| crystal | space group | system | method | remark | result | lab value |
|---|---|---|---|---|---|---|
| Br₂ClCs₂IPd | Pm | - | DFT (r2SCAN) | doubtful | electron effective mass 1.01 electron masses | - |
| InN | - | +1.5% (0001) biaxial strain | DFT (r2SCAN) | - | volume 15.9 Å³ per atom | unstrained InN (P63mc): volume = 15.39 Å³/atom (diffraction) |
| NbTe₂ | Fmm2 | - | LAK | - | density of states within about 0.2 eV of the Fermi level 0.890 states/eV per atom; mean Fermi velocity 2.708 10⁵ m/s | - |
| Cu₃In₂Sn₃ | R3̄m | lattice parameters set to Ag₃In₂Sn₃ values | DFT (r2SCAN) | - | mean distance from the Cu site to its 12 nearest neighbours 3.232 Å | - |
| C₅Si₂TaTi₂ | P3m1 | - | MACE-MPA-0 (machine-learned potential) | - | lowest optical phonon at the zone centre (negative if imaginary) 65.56 cm⁻¹ | - |
| CsI₅Zn₂ | C2 | - | hybrid DFT (HSE06) | - | calculated smallest direct gap 4.189 eV; shear modulus (Hill average) 3.07 GPa; Young's modulus (Hill average) 7.85 GPa; Poisson's ratio (Hill average) 0.277; longitudinal speed of sound in a polycrystal 1.553 km/s; transverse speed of sound in a polycrystal 0.863 km/s | - |
| C₂SiTaTi₃ | Cmcm | - | hybrid DFT (HSE06) | - | density of states within about 0.4 eV of the Fermi level 0.290 states/eV per atom | - |
| V₅W₂ | R3̄m | - | DFT-PBEsol | - | volume 13.7 Å³ per atom | - |